Compound	Symmetry	Case	Functional	Result	experimental value
tetragonal Ni₇O₈	P4/mmm	-	r2SCAN+U	volume 9 Å³/atom	-
trigonal Ca₂SeI₂	P-3m1	-	r2SCAN+rVV10	density 4.05 g/cm³; energy above competing phases 15 meV/atom; cohesive energy 4.04 eV/atom	-
Cs2NaSb7	P1	-	HSEsol	net moment 0.0 μB/atom	-
hexagonal NbScS₂	P6₃/mmc	without spin polarization	DFT (r2SCAN)	calculated band gap 0.0 eV	-
tetragonal NiNaN	P4₂/mmc	-	r2SCAN+rVV10	net moment 0.0 μB/atom	-
tetragonal Pb₃Na	I4/mmm	-	DFT (r2SCAN)	volume 29 Å³/atom	Pb3Na (Pm-3m): volume = 28.93 Å³/atom (diffraction)
orthorhombic Ba₂GeH₄	Fmm2	-	hybrid DFT (HSE06)	volume 19 Å³/atom	-
thortveitite-type Mg₂As₂O₇	-	-	hybrid DFT (HSE06)	calculated band gap 5.6 eV	-